{"formula": "hexagonal SnSbF", "sg": "P-6m2, hexagonal", "xc": "r2SCAN+rVV10", "computed bandgap [eV]": 0.00}
{"formula": "cubic ordered InAs0.75P0.25", "sg": "P-43m, cubic", "xc": "HSEsol", "computed bandgap [eV]": 0.79}
{"formula": "GeBi2Te4", "case": "sheet, +0.5% biaxial strain in its plane", "xc": "HSE06", "computed bandgap [eV]": 0.65}
{"formula": "tetragonal ordered TlCl0.8I0.2", "sg": "P4/mmm, tetragonal", "xc": "GW (G₀W₀@PBE)", "computed bandgap [eV]": 3.44}
{"formula": "trigonal Zn2MgS2Se", "sg": "P3m1, trigonal", "case": "biaxial ε_∥ = +1.5%, (0001) plane", "xc": "HSE06@PBE", "computed bandgap [eV]": 2.56}
{"formula": "trigonal ordered In0.5Al0.5N", "sg": "P3m1, trigonal", "measured": "In0.5Al0.5N (alloy, wurtzite, P63mc): optical gap = 2.56 eV (film, sputtered on sapphire, degenerate n-type 10^20-10^21 cm-3, Burstein-Moss shifted)", "xc": "WC", "computed bandgap [eV]": 0.66}
{"formula": "hexagonal GaN", "sg": "P-6m2, hexagonal", "measured": "GaN (wurtzite, P63mc): band gap = 3.4 eV (at Γ)", "xc": "HSE06", "computed bandgap [eV]": 0.00}
{"formula": "trigonal Zn2MgO3", "sg": "P3m1, trigonal", "case": "P3m1 chemical order, 17% hetero-pairs", "measured": "Zn2MgO3 (alloy, P63mc): band gap = 3.99 eV (film, optical transmission)", "xc": "HSE06@PBE", "computed bandgap [eV]": 2.89}
{"formula": "P-WCu2S4", "measured": "WCu2S4 (I-42m): band gap = 2.1 eV (powder, diffuse reflectance)", "xc": "GW (G₀W₀@PBEsol)", "computed bandgap [eV]": 2.19}
{"formula": "cubic MnPd6O8", "sg": "Fm-3m, cubic", "xc": "LDA", "computed bandgap [eV]": 0.00}
{"formula": "zinc-blende BN", "measured": "band gap = 6.4 eV (zincblende, 300 K)", "xc": "r2SCAN", "computed bandgap [eV]": 4.98}
{"formula": "cubic Ba2Si", "sg": "Fm-3m, cubic", "case": "biaxial ε_∥ = -1.5%, (001) plane", "xc": "HSE06", "computed bandgap [eV]": 0.20}